{"formula": "Li2AuBi", "sg": "F-43m, no. 216", "case": "at 5 GPa", "xc": "DFT-PBE", "N(E) within ~0.2 eV of EF [states/eV per atom]": 0.112}
{"formula": "YCo5", "sg": "P6/mmm, no. 191", "xc": "DFT (LDA)", "N(E) within ~0.2 eV of EF [states/eV per atom]": 1.758, "degree of spin polarisation around EF [%]": -63.99, "maximum local spin moment [μB]": 1.405, "experimental value": "ordered moment = 1.72 μB (for Co, polarized neutron diffraction)"}
{"formula": "TiWN", "sg": "P3m1, no. 156", "xc": "revTPSS", "N(E) within ~0.2 eV of EF [states/eV per atom]": 0.411, "mean Fermi velocity ⟨vF⟩ [10⁵ m/s]": 5.342}
{"formula": "HfCrC2", "sg": "P4/mmm, no. 123", "xc": "DFT-PBE", "remark": "not the ground state; doubtful: the cell isn't fully relaxed", "N(E) within ~0.2 eV of EF [states/eV per atom]": 0.895, "mean Fermi velocity ⟨vF⟩ [10⁵ m/s]": 2.868, "maximum local spin moment [μB]": 0.000}
{"formula": "InBSBr4", "sg": "F-43m, no. 216", "xc": "DFT-r2SCAN", "N(E) within ~0.2 eV of EF [states/eV per atom]": 1.882}
{"formula": "TaWS4", "sg": "P-6m2", "case": "+3% biaxial strain in the (0001) plane", "xc": "r²SCAN+D3(BJ)", "N(E) within ~0.2 eV of EF [states/eV per atom]": 0.417, "strain energy per atom [meV/atom]": 29.03, "direction-averaged in-plane stress σip (positive for tension) [GPa]": 7.936}
{"formula": "ilmenite TiFeO3", "sg": "R-3", "xc": "DFT-PBE", "N(E) within ~0.2 eV of EF [states/eV per atom]": 0.428, "degree of spin polarisation around EF [%]": -100, "maximum local spin moment [μB]": 3.397, "total energy with respect to the Cmcm structure [meV/atom]": -140.6, "experimental value": "ordered moment = 4 μB (ilmenite, for Fe)"}
{"formula": "Zn2SbBr", "sg": "P3m1, no. 156", "xc": "DFT-PBE", "N(E) within ~0.2 eV of EF [states/eV per atom]": 0.152}